Q: What does r2SCAN+rVV10 give for trigonal AlGaN2 in P3m1, #156?
A: The calculated band gap Eg is 3.4 eV.

Task: estimate the DFT (PBE) result for rhombohedral H2TiWO6 in R3, #146 (remark: doubtful: it includes the strain energy of another functional's geometry).
Answer: E_f -1.7 eV/atom

Task: estimate the DFT (PBE) result for orthorhombic In2AlN3 in Cmc2_1, #36 (+1% biaxial strain in the (001) plane).
Answer: maximum first-shell bond length around aluminum 1.987 angstrom and out-of-plane strain ε⊥ for the (001) orientation -0.673 %

Task: estimate the DFT (PBE) result for cubic Ba6Mg14NiCu8 in Fm-3m, #225.
Answer: total magnetic moment per atom 0.0 μB per atom

Q: What does MACE-MPA-0 (machine-learned potential) give for rhombohedral nickel monoxide (NiO) in R-3m, #166 (+3.6% shear strain between [11-20] and [1-100])?
A: The ω_max(Γ) of the simulation cell is 468.3 cm⁻¹, the energy relative to the unstrained structure is 4.522 meV/atom and the shearing stress is 4.185 GPa.

Task: estimate the revPBE result for rock-salt scandium mononitride in Fm-3m, #225.
Answer: atomic volume 12 Å³/atom
In the lab, it shows a volume of 10.94 Å³/atom (diffraction).

Task: estimate the DFT (r2SCAN) result for tetragonal ThCo2Ge2 in P4/nmm, #129 (spins alternating (100) planes).
Answer: density of states N(E) averaged over approximately EF ± 0.2 eV 0.676 states/eV per atom and energy relative to the ferromagnetically initialized state 2.22 meV per Co atom

Task: estimate the DFT (PBE) result for rhombohedral InGaP2 in R3m, #160 (-2% biaxial strain in the (0001) plane).
Answer: conduction-band effective mass 0.07 m₀
Measurements on InGaP2 (alloy, F-43m) find an electron mass of 0.092 m_e (film, optically detected cyclotron resonance).

Q: What does MACE-MPA-0 (machine-learned potential) give for rhombohedral lithium bismuthate (LiBiO3) in R-3c, #167?
A: The elastic stiffness constant C44 is 55.82 GPa, the Poisson's ratio (Hill) is 0.292, the longitudinal acoustic velocity (polycrystalline average) is 4.955 km/s, the polycrystalline transverse sound velocity is 2.684 km/s and the Debye temperature from elastic constants is 384.3 K.

Q: What does PBE+D3(BJ) give for trigonal HfSSe in P3m1, #156?
A: The softest optical mode frequency at q = 0 (negative if unstable) is 111.8 cm⁻¹.

Q: What does DFT (PBE) give for monoclinic hafnium titanate (HfTiO4) in C2/m, #12?
A: The E_f is -3.3 eV/atom.
Experimentally, HfTiO4 (orthorhombic alpha-PbO2 type, disordered, Pbcn) has a formation enthalpy of -2034 kJ/mol (powder, 298 K, oxide-melt solution calorimetry with tabulated oxide enthalpies).

Q: What does DFT (PBEsol) give for tetragonal Pb2SSe in P4/mmm, #123 (-1% uniaxial strain along [001]) (remark: doubtful: the gap is so narrow that the bands may be crossed or inverted)?
A: The calculated band gap Eg is 0.0 eV.
Experimentally, unstrained PbS0.5Se0.5 (alloy, Fm-3m) has a band gap of 0.33 eV (300 K).

Task: estimate the PET-OMat-S (machine-learned potential) result for monoclinic Pt2Ni2GeSi3 in Pm, #6.
Answer: incompressibility 157 GPa

Task: estimate the PET-OMAD-S (machine-learned potential) result for rhombohedral AuIn2 in R3m, #160.
Answer: atomic volume 23 Å³/atom
Experiment gives AuIn2 (Fm-3m) a volume of 22.91 Å³/atom (diffraction).

Task: estimate the DFT (PBEsol) result for orthorhombic NbWO4 in Cmmm, #65 (-0.8% uniaxial strain along [100]) (remark: doubtful: the average over energy may be far from the value at the Fermi level itself, and can even change the other way).
Answer: density of states N(E) averaged over approximately EF ± 0.2 eV 0.473 states/eV per atom

Q: What does r2SCAN+rVV10 give for rhombohedral PbGeAs2 in R3m, #160?
A: The density of states N(E) averaged over approximately EF ± 0.2 eV is 0.105 states/eV per atom.